Simulation summary

DFT (LDA) predicts that ordered Cd0.5Zn0.5O(11-20) surface [P3m1, #156] (5.1 Å film) has a computed direct gap Eg,dir of 1.112 eV.
DFT-PBEsol gives the (110) surface of full-Heusler Co2ZrGa [Fm-3m] (4.2 Å film) a work function of 3.93 eV.
DFT (r2SCAN) gives PdNiGeSi(100) surface [Pmn2_1, #31] (5.0 Å film) a density of states within about 0.2 eV of the Fermi energy of 0.365 states/eV per atom.
PBE+D3(BJ) predicts that Cs2Rb2Au7Sn2 [R3m] has a density of states within about 0.4 eV of the Fermi energy of 0.251 states/eV per atom.
PW91 predicts that C40 NbSi2 [P6222] (remark: doubtful: it includes the strain energy of another functional's geometry) has a formation energy from the elements of -0.50 eV/atom. Experiment gives NbSi2 (P6222) a formation enthalpy of -32.1 kcal/mol (298 K).
vdW-DF-C09 gives the (11-20) surface of Mg3ZnO4 [R-3m] (6.0 Å film) a computed E_gap of 1.51 eV.
DFT (LDA) gives a free-standing 2D crystal of ordered In0.5Ga0.5Se [R3m, #160] (4 layers) (remark: doubtful: it includes the strain energy of another functional's geometry) an energy of cleavage of 0.17 J/m^2.
WC gives Pt2GaSb [Pmn2_1, #31] a density of states within about 0.2 eV of the Fermi energy of 0.257 states/eV per atom.
SevenNet-0 (machine-learned potential) gives neutral antisite P on the As sublattice in In3P2As [I-4m2, #119] (30-atom cell, from the pure elements) a defect formation enthalpy ΔHf of 0.01 eV.
DFT (r2SCAN) gives Ti5MoN6(100) surface [C2/m, #12] (4.5 Å film) an average nearest-neighbor distance of 2.049 Å, a slab thickness between the outermost nuclei of 2.952 Å and a minimum nearest-neighbour distance of 1.996 Å.
DFT-PBEsol gives TiPdSi2(100) surface [Pmn2_1, #31] (5.9 Å film) a surface energy γ of 1.41 J/m^2.
DFT-PBE gives SnSi2Ge3(010) surface [Imm2, #44] (18.2 Å film, hydrogen-capped) (remark: doubtful: it includes the strain energy of another functional's geometry) a surface energy referenced to the bulk and molecular H2 of 0.243 J/m^2.
SevenNet-0+D3(BJ) (machine-learned potential) predicts that a sheet of In3GaSe4 [Cm] (1 layer) has a formation energy from the elements of -0.45 eV/atom.
DFT (LDA) predicts that TlCl [Fm-3m, #225] has a computed largest eigenvalue gap in the neighborhood of the Fermi level of 2.268 eV and a computed energy gap between occupied and unoccupied states of 2.268 eV. Experimentally, TlCl (Pm-3m) has a band gap of 3.2 eV (single crystal, luminescence excitation spectra).
DFT (LDA) gives ordered Hf0.2Zr0.8N [R-3m, #166] (remark: doubtful: it includes the strain energy of another functional's geometry) a formation energy from the elements of -2.40 eV/atom.
r2SCAN+rVV10 predicts that a substitutional N impurity at the O site in ZnCr2O4 [I4_1/amd, #141] (1 in 16) has a computed largest eigenvalue gap in the neighborhood of the Fermi level of 1.552 eV and a computed energy gap between occupied and unoccupied states of 0.467 eV.
MACE-MPA-0 (machine-learned potential) predicts that TiNbSi4 [Amm2, #38] (remark: without LO-TO splitting) has an ω_max(Γ) of 381 cm-1.
AM05 gives Al2InGaTe4 [I222] a formation energy from the elements of -0.19 eV/atom.
DFT-PBEsol gives monoclinic TiO(010) surface (4.1 Å film) a density of states within about 0.2 eV of the Fermi energy of 0.506 states/eV per atom.
DFT-PBE predicts that ordered In0.5Ga0.25Sc0.125Al0.125N [C2, #5] has a ρ_calc of 5.817 g/cc, an average nearest-neighbor distance of 2.012 Å, a unit cell dimension a of 6.829 Å, a lattice parameter b of 9.573 Å, a c-axis length of 6.835 Å and a lattice angle β of the conventional cell of 90.04 °.
DFT (r2SCAN) gives a neutral vacancy on the Hf sublattice in HfSnO4 [P-42_1m, #113] (48-atom cell) a computed largest eigenvalue gap in the neighborhood of the Fermi level of 3.020 eV and a computed energy gap between occupied and unoccupied states of 0.016 eV.
rev-vdW-DF2 gives a free-standing 2D crystal of 3R-NbS2 (1 layer) a computed E_gap of 0.00 eV. As measured, bulk NbS2 (P63/mmc) has a band gap of 0 eV (a metal, no gap).
DFT-PBEsol predicts that a free-standing 2D crystal of ordered GaTe0.5Se0.5 (remark: doubtful) has an EA of 3.83 eV.
MACE-MPA-0 (machine-learned potential) gives ThRh2(10-10) surface [P6_3/mmc, #194] (12.1 Å film) a surface energy γ of 1.53 J/m^2.
rVV10 predicts that a substitutional Zr impurity at the Nb site in VTaNbC3 [P3m1, #156] (1 in 4) (remark: doubtful: it includes the strain energy of another functional's geometry) has a substitution energy of -0.98 eV.
DFT-PBEsol gives a substitutional Sn impurity at the In site (site 1 of 3) in ordered In1.5Al0.5S3 [R3, #146] (1 in 9) (remark: doubtful) a net spin magnetic moment per cell of 0.249 μ_B and a highest spin moment of any atom of 0.058 μ_B.
hybrid DFT (HSE06) gives spinel TiS2(001) surface (9.8 Å film) a computed direct gap Eg,dir of 0.944 eV.
DFT-PBEsol gives Lu2TaNbO8 [P2] (remark: doubtful) an electron effective mass m* of 4.72 m0.
DFT-PBEsol predicts that RhPt(10-10) surface [R-3m, #166] (3.9 Å film) has a surface energy γ of 2.44 J/m^2.
DFT (LDA) gives a substitutional Al impurity at the Mg site (site 1 of 2) in ordered Mg0.5Zn0.5O [Cm, #8] (1 in 9) (remark: doubtful: it includes the strain energy of another functional's geometry) a substitution energy of -0.52 eV.
DFT-PBE gives the (100) surface of IrRh5 [C2/m] (13.3 Å film) a work function of 5.09 eV.
DFT (LDA) gives a free-standing 2D crystal of Si3C5 [Cm, #8] (1 layer) an energy of cleavage of 0.25 J/m^2.